DFT-r2SCAN run on monoclinic Ta3Ti2C5 (space group C2/m, No. 12), uniaxial strain ∥ [010]: -0.75% finished: density of states within about 0.2 eV of the Fermi level = 0.285 states/eV per atom, energy relative to the unstrained cell = 1.298 meV/atom, uniaxial stress, positive in tension = -4.994 GPa
EAM (force field) run on body-centered cubic elemental tantalum finished: bulk modulus = 192 GPa [experiment: bulk modulus = 200 GPa]
DFT-PBEsol run on orthorhombic ordered Ge0.125Si0.875 (space group Pmm2, No. 25) finished: volume = 20.3 Å³ per atom
DFT-PBEsol run on SnSi3O8 (space group P2/m), -1.5% uniaxial strain along [001] finished: volume = 8.8 Å³ per atom
EAM (force field) run on orthorhombic FeCo3 (space group Pmm2, No. 25), biaxially strained by -1% in the (001) plane finished: volume = 11.1 Å³ per atom
PET-OMat-S (machine-learned potential) run on monoclinic BaSb2 (space group P21/m, No. 11), (001)-plane biaxial strain: +3%, cell clamped out of plane finished: energy relative to the unstrained cell = 13.31 meV/atom, mean in-plane stress, positive in tension = 1.805 GPa
PBE+SOC run on L10 PdZn (space group P4/mmm, No. 123), +1.6% strain along the [001] axis, no transverse cell relaxation finished: computed band gap = 0.00 eV
PBE+U run on monoclinic LiMn3O2F6 (space group P21/c, No. 14) finished: net moment = 1.00 μB per atom
DFT-PBEsol run on In4Al2P5Sb (space group Pm), -3% uniaxial strain along [001] finished: hole mass (harmonic mean over directions) = 0.191 m_e, energy relative to the unstrained cell = 7.618 meV/atom, uniaxial stress, positive in tension = -3.217 GPa
DFT-PBEsol run on monoclinic Ti3MoSi3Ge (space group Pm, No. 6), biaxially strained by -2% in the (001) plane finished: density of states within about 0.2 eV of the Fermi level = 0.580 states/eV per atom, energy relative to the unstrained cell = 6.689 meV/atom, mean in-plane stress, positive in tension = -3.115 GPa
BLYP run on cubic elpasolite K2NaCrF6 finished: net moment = 0.30 μB per atom
DFT-PBEsol run on GeSi6C (space group Pm), +2.4% uniaxial strain along [010] finished: volume = 17.7 Å³ per atom